DFT results

crystal & space group & system & functional & remark & result & measured \\
\hline
Li2AuGa & F-43m & - & optB88-vdW & - & mean density of states in a window of roughly ±0.2 eV centred on E$_{F}$ 0.305 states/eV per atom; mean Fermi velocity ⟨v$_{F}$⟩ 10.11 10⁵ m/s & - \\
RuNiSi2 & P4/mmm & - & DFT (LDA) & doubtful: it includes the strain energy of another functional's geometry & enthalpy of formation -0.55 eV per atom & - \\
germanium dioxide & Cc, #9 & - & DFT-r2SCAN & - & volumetric mass density 3.580 g/cc; mean nearest-neighbour distance 1.740 Å; unit-cell parameter a 5.126 Å; cell length b 8.880 Å; c-axis lattice parameter 8.534 Å; conventional unit-cell parameter β 91.80 deg & GeO2 (amorphous): density = 3.629 g/cm³ \\
HfTiC & Cmmm & - & DFT-PBEsol & - & longitudinal sound speed in the polycrystalline material 6.064 km/s; transverse wave speed c$_{T}$ in a polycrystalline solid 3.467 km/s; θ$_{D}$^el 471.6 K & - \\
cubic NiP2 & Pa-3 & - & PET-OMAD-S (machine-learned potential) & - & average volume per atom 13.1 A^3/atom & NiP2 (C2/c): volume = 14.50 Å³/atom (diffraction) \\
TiSi$_{2}$C$_{3}$ & I$\bar{4}$m2, #119 & +1% biaxial strain in the (001) plane & PBEsol on HSE06 bands with spin–orbit coupling & doubtful & electron mobility perpendicular to the strained plane at 300 K 7.300 cm²/(V s); directionally averaged hole mobility at 300 K 260.5 cm²/(V s); in-plane averaged hole mobility μ$_{h}$ (strained plane, T = 300 K) 226.5 cm²/(V s); μ$_{p}$ normal to the strained plane at 300 K 328.6 cm²/(V s) & - \\
hexagonal lithium peroxide & P6$_{3}$/mmc, #194 & at 4.5 GPa & DFT-PBE & - & average volume per atom 7.8 A^3/atom & LiO (P63/mmc) at ambient pressure: volume = 8.37 Å³/atom (diffraction) \\
potassium lanthanum sulfide & R$\bar{3}$m, #166 & at 4.5 GPa & TPSS & - & hole conductivity effective mass (directional harmonic mean) 0.724 m_0 & - \\
YSc$_{2}$GaN$_{4}$ & Cmmm, #65 & on the lattice of YSc2InN4 & DFT-r2SCAN & - & mean nearest-neighbour distance 2.296 Å; mean bond length between the Ga site and its 6 nearest neighbours 2.271 Å & - \\
fluorite-type PtGa$_{2}$ & Fm$\bar{3}$m, #225 & at 6 GPa & DFT-r2SCAN & - & average volume per atom 16.7 A^3/atom & PtGa2 (Fm-3m) at ambient pressure: volume = 17.21 Å³/atom (diffraction) \\
SrGaGeH & P3m1, #156 & +1.5% biaxial strain in the (0001) plane & PET-OMAD-S+D3(BJ) (machine-learned potential) & - & energy difference ΔE with respect to the unstrained lattice 3.522 meV per atom; mean in-plane normal stress in the tension-positive convention 2.089 GPa & - \\
TaNbGe$_{2}$ & P$\bar{6}$m2, #187 & - & rSCAN & - & mean density of states in a window of roughly ±0.2 eV centred on E$_{F}$ 0.859 states/eV per atom; mean Fermi velocity ⟨v$_{F}$⟩ 3.857 10⁵ m/s & - \\
cubic rubidium sulfide & - & - & DFT-PBE & - & bulk modulus B$_{0}$ 16 GPa & - \\
Li$_{2}$AuIn & F$\bar{4}$3m, #216 & - & DFT-PBEsol & - & volumetric mass density 8.143 g/cc; mean nearest-neighbour distance 2.784 Å; unit-cell parameter a 6.428 Å; mean bond length between the Au site and its 8 nearest neighbours 2.784 Å & a = 6.466 Å (diffraction) \\
B1 hafnium nitride & - & - & DFT-r2SCAN & - & mean density of states in a window of roughly ±0.2 eV centred on E$_{F}$ 0.298 states/eV per atom; mean Fermi velocity ⟨v$_{F}$⟩ 11.13 10⁵ m/s; directionally averaged bare plasma frequency 9.344 eV; ρ × λ (directional average) 6.582 10⁻¹⁶ Ω m² & HfN (Fm-3m): plasma energy = 7.3 eV (film, 295 K, Drude-Lorentz fit to published optical spectra) \\
zincblende cadmium telluride & - & at 4 GPa & DFT-PBEsol & without LO-TO splitting & highest-frequency Γ mode without LO–TO splitting 163 1/cm & CdTe (F-43m) at ambient pressure: highest zone-centre phonon = 141 cm⁻¹ (Raman scattering) \\
defect chalcopyrite HgGa2Te4 & I-4 & - & r2SCAN+D3(BJ) & - & average volume per atom 31.8 A^3/atom & - \\
HfTa$_{2}$C$_{3}$ & P$\bar{3}$m1, #164 & - & DFT-PBEsol & without LO-TO splitting & highest-frequency Γ mode without LO–TO splitting 662 1/cm & - \\
YScAlN3 & P3m1 & - & LAK & - & calculated direct band gap 2.166 eV & - \\
rhombohedral perovskite lanthanum aluminate & - & at 12 GPa & DFT-PBEsol & - & average volume per atom 10.2 A^3/atom & LaAlO3 (R-3c) at ambient pressure: volume = 10.85 Å³/atom (diffraction) \\
Co$_{3}$NiAl$_{4}$ & Im$\bar{3}$m, #229 & - & DFT-PBEsol & - & magnetic moment per atom 0.09 Bohr magnetons per atom & - \\
YGaN2 & P-4m2 & +1.5% biaxial strain in the (110) plane & DFT-PBEsol & - & perpendicular strain ε$_{⊥}$ along the (110) normal -2.262 % & - \\
B$_{2}$NP & P$\bar{4}$m2, #115 & +4.5% uniaxial strain along [001], other dimensions held & optB88-vdW & - & energy difference ΔE with respect to the unstrained lattice 26.41 meV per atom; uniaxial stress (tension positive) 20.48 GPa & - \\
yttrium orthovanadate & I4$_{1}$/amd, #141 & - & DFT-PBEsol & - & enthalpy of formation -3.13 eV per atom & - \\
delafossite copper scandium oxide & R$\bar{3}$m, #166 & - & DFT (LDA) & doubtful & hole conductivity effective mass (directional harmonic mean) 0.854 m_0 & - \\
galena (PbS) & Fm-3m & +1% biaxial strain in the (001) plane & PBE+SOC & - & calculated VBM–CBM gap 0.27 eV & unstrained PbS (Fm-3m): band gap = 0.41 eV (direct) \\
Zr2CB & P-3m1 & - & DFT-PBEsol & - & bulk modulus B$_{0}$ 200 GPa & - \\
B1 calcium sulfide & - & - & DFT-PBEsol & - & average volume per atom 22.3 A^3/atom & volume = 23.03 Å³/atom (diffraction) \\
cuprous oxide & Pn$\bar{3}$m, #224 & +0.5% biaxial strain in the (001) plane & DFT (LDA) & - & energy difference ΔE with respect to the unstrained lattice 0.075 meV per atom; mean in-plane normal stress in the tension-positive convention 0.215 GPa & - \\
rock-salt RbF & Fm-3m & - & DFT-PBE & - & polycrystalline Poisson's ratio ν (Hill average) 0.274; longitudinal sound speed in the polycrystalline material 3.415 km/s; transverse wave speed c$_{T}$ in a polycrystalline solid 1.904 km/s; θ$_{D}$^el 219.9 K & Poisson's ratio = 0.299 (rock salt, 295 K, Hill average of single-crystal constants, ultrasonic pulse), longitudinal speed of sound = 3.42 km/s (rock salt, polycrystal), transverse speed of sound = 1.828 km/s (rock salt, 295 K, Hill average of single-crystal constants, ultrasonic pulse), Debye temperature = 215.1 K (rock salt, single crystal, 295 K, from elastic constants, Hill average of room-temperature elastic constants, ultrasonic pulse) \\
ScGa2AlN4 & P-4m2 & - & PET-OMat-S (machine-learned potential) & - & bulk modulus B$_{0}$ 162 GPa & - \\
A15 V$_{3}$Sb & - & - & PW91 & doubtful & mean density of states in a window of roughly ±0.2 eV centred on E$_{F}$ 0.564 states/eV per atom & - \\